Simulation summary

When K2PdI4 [P4/mmm, tetragonal] is calculated with r2SCAN meta-GGA, the cell volume per atom is 43 A^3/atom. When GdRuBeB3 [Cmmm] is calculated with r2SCAN meta-GGA, the cell volume per atom is 11 A^3/atom. When CrO(SeO4) [C2/c, monoclinic] is calculated with r2SCAN+rVV10, the cell volume per atom is 12 A^3/atom. When VFe5Ga2 [I41/amd, tetragonal] is calculated with GGA-PBE, the cell volume per atom is 12 A^3/atom. When CuMnSe2 [Pna21] is calculated with r2SCAN+rVV10, the cell volume per atom is 22 A^3/atom. In the lab, WOF4 (C2/m) shows a volume of 14.86 Å³/atom (diffraction). When WOF4 [I4, tetragonal] is calculated with r2SCAN+U+rVV10, the cell volume per atom is 13 A^3/atom. When BaLa2S4 [I-42d, tetragonal] is calculated with r2SCAN meta-GGA, the cell volume per atom is 26 A^3/atom. When Mn2GaN4 [Fd-3m] is calculated with r2SCAN meta-GGA, the cell volume per atom is 10 A^3/atom. When Sr2HfSe4 [Pbam, orthorhombic] is calculated with r2SCAN+rVV10, the cell volume per atom is 28 A^3/atom. When LiPdMoF6 [P42nm, tetragonal] is calculated with r2SCAN+U, the cell volume per atom is 13 A^3/atom. When LiTi2In [I4/mmm, tetragonal] is calculated with r2SCAN meta-GGA, the cell volume per atom is 18 A^3/atom. We ran r2SCAN+D4 on CuAu-type LiBi and found that its cell volume per atom is 24 A^3/atom. When LuMn5Bi6 [R3m, rhombohedral] is calculated with r2SCAN meta-GGA, the cell volume per atom is 26 A^3/atom. In experiments on ZrO2 (P21/c), the volume is 11.74 Å³/atom (diffraction). When ZrO2 [P4/n] is calculated with r2SCAN meta-GGA, the cell volume per atom is 11 A^3/atom. When KLaScOsO6 [P1, triclinic] is calculated with r2SCAN meta-GGA, the cell volume per atom is 13 A^3/atom. When Mn3Pd3Ge2 [P-62m, hexagonal] is calculated with r2SCAN meta-GGA, the cell volume per atom is 15 A^3/atom.